Simulation summary

We ran DFT (PBEsol) on the (11-20) surface of Hg2Zn3S5 (space group R3m) (5.9 Å film) and found that its theoretical electronic band gap is 1.80 eV.
We ran DFT (PBEsol) on a neutral Ge vacancy in Si3CGe2 (space group I-4m2) (30-atom cell, from the pure elements) (remark: doubtful: it includes the strain energy of another functional's geometry) and found that its E_f is -0.28 eV.
We ran PET-OMat-S (machine-learned potential) on K6InAs3 (space group P21/m) and found that its Voigt–Reuss–Hill shear modulus is 4.39 GPa, its E_VRH is 11.71 GPa, its largest normal-mode wavenumber at the simulation cell's Brillouin-zone center is 211.0 cm⁻¹, its isotropic Poisson ratio (VRH) is 0.335, its longitudinal sound speed in the polycrystalline material is 2.539 km/s and its isotropic aggregate V_S is 1.264 km/s.
When CaPbTe2 (space group R-3m) is calculated with PBE0@PBE, the theoretical electronic band gap is 2.57 eV.
We ran rigid-ion Morse (force field) on Sn3Si2GeO12 (space group P2) and found that its Θ_D (elastic) is 219.2 K.
We ran PET-OMat-S (machine-learned potential) on a (111)-oriented surface of Au (space group Im-3m) (8.4 Å thick layer) and found that its specific surface energy is 0.87 J/m^2. When Au (Fm-3m) is measured, the mean surface energy is 1.4 J/m² (solid-vapor).
We ran PET-OMAD-S (machine-learned potential) on Mg4HgSSe4 (space group Cm) and found that its atomic volume is 25.9 A^3/atom.
We ran r²SCAN+rVV10 on Cs2SiCl2F4 (space group I4/mmm) and found that its harmonic mean of the directional hole effective masses is 2.154 m₀.
When the (11-20) surface of MgCd2SeTe2 (space group P3m1) (6.7 Å film) is calculated with r2SCAN meta-GGA, the average nearest-neighbor distance is 2.673 angstrom, the vertical distance between the film's topmost and bottommost nuclei is 5.083 angstrom and the separation of the closest pair of atoms is 2.516 angstrom.
We ran DFT (PBEsol) on a (11-20)-oriented surface of GdY2N3 (gadolinium yttrium nitride) (space group P-3m1) (3.4 Å thick layer) and found that its magnetic moment is 1.17 μB/atom.
We ran DFT (PBEsol) on a (010)-oriented surface of FeNiB2 (iron nickel boride) (space group Amm2) (5.7 Å thick layer) and found that its mean density of states in a window of roughly ±0.2 eV centred on E_F is 0.534 states/eV per atom, its spin polarisation in the vicinity of the Fermi level is -26.24 % and its largest local spin magnetic moment μ_spin is 1.923 Bohr magnetons.
We ran DFT (PBE) on the (11-20) surface of VNbN2 (space group P3m1) (7.8 Å film) and found that its vacuum work function is 3.88 eV.
We ran DFT-LDA on a neutral vacancy on the arsenic sublattice (V_As) in CuAu-ordered GaP0.5As0.5 (space group P-4m2) (32-site supercell) (remark: doubtful) and found that its total spin magnetic moment of the cell is 0.213 Bohr magnetons and its largest local spin magnetic moment μ_spin is 0.023 Bohr magnetons.
We ran WC on a (010)-oriented surface of TaVH (tantalum vanadium hydride) (space group Cm) (8.0 Å thick layer) (remark: doubtful: it includes the strain energy of another functional's geometry) and found that its specific surface energy is 3.00 J/m^2.
When ordered Cd0.5Zn0.5S0.5Se0.5 (space group R3m) is calculated with PBE+D3, the theoretical maximum gap around the Fermi energy is 0.548 eV and the theoretical occupied-unoccupied gap is 0.548 eV. In the lab, Cd0.5Zn0.5S0.5Se0.5 (wurtzite, P63mc) shows a band gap of 2.43 eV (film, 300 K, optical transmission).
When a (100)-oriented surface of β-NiAs2 (9.5 Å thick layer) is calculated with MACE-MPA-0 (machine-learned potential), the specific surface energy is 1.18 J/m^2.
We ran DFT (PBE) on a selenium-for-antimony substitution (Se_Sb) (3-fold site) in InB3P2Sb2 (space group Pm) (Se doping level: 25%) and found that its mean density of states in a window of roughly ±0.4 eV centred on E_F is 0.243 states/eV per atom.
When ordered Sn0.5Ge0.5Se (space group Pmc21) is calculated with HSE06@PBE, the theoretical electronic band gap is 1.11 eV.
When the (110) surface of ThS (space group Fm-3m) (6.0 Å film) is calculated with SevenNet-0 (machine-learned potential), the specific surface energy is 0.88 J/m^2.
When the (110) surface of orthorhombic tridymite (SiO2) (space group C2221) (4.4 Å film) is calculated with PBEsol+D3 (remark: doubtful: it includes the strain energy of another functional's geometry), the specific surface energy is 0.61 J/m^2. In the lab, SiO2 (phase not stated) shows a mean surface energy of 0.2577 J/m² (powder, filler surface in air, sum of dispersion and polar components, gravimetric wetting measurement).
When a nanosheet of PtS2 (platinum sulfide) (space group P-3m1) (4L) is calculated with HSEsol, the theoretical direct band gap is 1.581 eV.
We ran DFT (PBEsol) on the Y-Au-Pb compound YAuPb (space group F-43m) and found that its mean density of states in a window of roughly ±0.4 eV centred on E_F is 0.120 states/eV per atom.
We ran DFT (PBEsol) on ordered Ga0.2Al0.8P (space group Imm2) (remark: doubtful) and found that its conduction-band effective mass is 0.32 m₀.
When a (0001)-oriented surface of SnO2 (tin oxide) (space group P3221) (6.3 Å thick layer) is calculated with MS2, the CBM depth below vacuum is 6.27 eV. In the lab, SnO2 (P42/mnm) shows an electron affinity of 4.8 eV.